LAK run on tetragonal ZrFe4Al8 in I4/mmm, collinear AFM, moments changing sign from one (101) plane to the next finished: calculated VBM–CBM gap = 0.0 eV
optB86b-vdW run on PbAl7 in P4/mmm (remark: doubtful) finished: N(E) within ~0.2 eV of E_F = 0.417 states/eV per atom
PBE run on SnSi3O8 in Fmm2 finished: lattice constant a = 5.474 Å, lattice parameter b = 13.10 Å, lattice constant c = 13.74 Å, theoretical density = 2.231 g/cm3, mean nearest-neighbour distance = 1.650 Å, shortest O nearest-neighbour distance = 1.613 Å
AM05 run on GaAl2B3N6 in P3m1 finished: electron effective mass = 0.57 m0
PET-OMat-S (machine-learned potential) run on 4H-ZnS, biaxially strained by -1.5% in the (0001) plane finished: cell volume per atom = 20 Å³ per atom; vs experiment: unstrained ZnS (4-layer polytype, P63mc): volume = 19.81 Å³/atom (diffraction)
LDA run on Zr3TiN4 in P4/mmm, +0.75% biaxial strain in the (001) plane finished: N(E) within ~0.2 eV of E_F = 0.381 states/eV per atom, ΔE vs. the undeformed cell = 2.623 meV/atom, direction-averaged in-plane stress σ_ip (positive for tension) = 4.825 GPa
PET-OMat-S (machine-learned potential) run on tetragonal NiCoIrAl3 in P4mm finished: lowest q = 0 optical phonon frequency ν_opt (minus sign if imaginary) = 114.5 cm⁻¹
r2SCAN run on cubic Sn2PbZrO6 in Fm-3m finished: calculated VBM–CBM gap = 2.2 eV
PBEsol run on LiAlI4, ultrathin sheet finished: mean 2D Young's modulus = 27.37 N/m
r²SCAN+rVV10 run on ZrSe2, ultrathin sheet finished: calculated minimum direct energy gap = 1.451 eV
optB88-vdW run on BaPbSn2O6 in Amm2, +1% biaxial strain in the (001) plane finished: ΔE vs. the undeformed cell = 2.419 meV/atom, direction-averaged in-plane stress σ_ip (positive for tension) = 2.574 GPa
PBEsol run on trigonal MgZn3O4 in P3m1, biaxially strained by -3.6% in the (0001) plane, cell otherwise fixed finished: ΔE vs. the undeformed cell = 33.92 meV/atom, direction-averaged in-plane stress σ_ip (positive for tension) = -13.25 GPa
PET-OMat-S (machine-learned potential) run on monoclinic AlGaNP in Pm finished: cell volume per atom = 16 Å³ per atom
vdW-DF-cx run on L12 PtNi3 finished: lowest q = 0 optical phonon frequency ν_opt (minus sign if imaginary) = 174.9 cm⁻¹
rVV10 run on Pb2TiSnO6 in P4mm, +2% uniaxial strain along [110] (remark: doubtful) finished: uniaxial stress (tension positive) = 2.233 GPa
r2SCAN run on trigonal SnGeSi in P3m1, -2.4% uniaxial deformation along [0001] finished: N(E) within ~0.2 eV of E_F = 0.030 states/eV per atom, ΔE vs. the undeformed cell = 6.297 meV/atom, uniaxial stress (tension positive) = -3.172 GPa